Calculated properties

orthorhombic Ni3Fe (Pmmn, orthorhombic), +2% biaxial strain parallel to (001); DFT (PBE); volume 11.4 Å³/atom; vs measured: unstrained Ni3Fe (Pm-3m): volume 11.14 Å³/atom (diffraction)
ScGa3O6 (Cm); DFT (PBE); volume 11.0 Å³/atom
FeMn3Zn4 (P4/mmm), +3% biaxial strain in the (001) plane; DFT (PBEsol); theoretical band gap 0.00 eV
rhombohedral La2NiZnS6 (R-3, rhombohedral), pressure: 1 GPa; DFT (PBE); change in volume -1.262 %
trigonal Ga2AlAs3 (P3m1, trigonal), keeping the In2AlAs3 lattice; DFT (PBEsol); lowest optical phonon at the zone centre (negative if imaginary) 58.83 cm⁻¹
monoclinic ScInGaN3 (C2/c, monoclinic); r²SCAN+rVV10+SOC (remark: doubtful: it includes the strain energy of another functional's geometry); formation energy -0.77 eV/atom
RbSnBr3 (Pm-3m), at 2 GPa; PET-OMat-S (machine-learned potential); shear modulus (Hill average) 9.97 GPa; Young's modulus (Hill average) 26.69 GPa; elastic constant C11 62.67 GPa; elastic constant C12 9.90 GPa; elastic constant C44 4.48 GPa; Poisson's ratio (Hill average) 0.338
monoclinic Sn2Ge3SiN8 (Cm, monoclinic), -1.2% [001] uniaxial strain; DFT (PBEsol); volume 10.7 Å³/atom
monoclinic K2Co3O4 (C2/c, monoclinic); PBE+U; formation energy -1.38 eV/atom
NbW2Mo3C6 (P3m1), +3% uniaxial strain along [11-20]; DFT (r2SCAN); density of states within about 0.4 eV of the Fermi level 0.271 states/eV per atom; energy relative to the unstrained cell 13.59 meV/atom; uniaxial stress, positive in tension 13.83 GPa
orthorhombic ScPb2NbO6 (Amm2, orthorhombic), -0.5% biaxial strain parallel to (001); HSEsol; theoretical smallest direct gap 3.792 eV; vs measured: unstrained ScPb2NbO6 (alloy, Pm-3m): band gap 3.2 eV (optical absorption edge)
trigonal W2SeTe3 (P-3m1, trigonal), pressure: 1 GPa; DFT (LDA); theoretical smallest direct gap 0.637 eV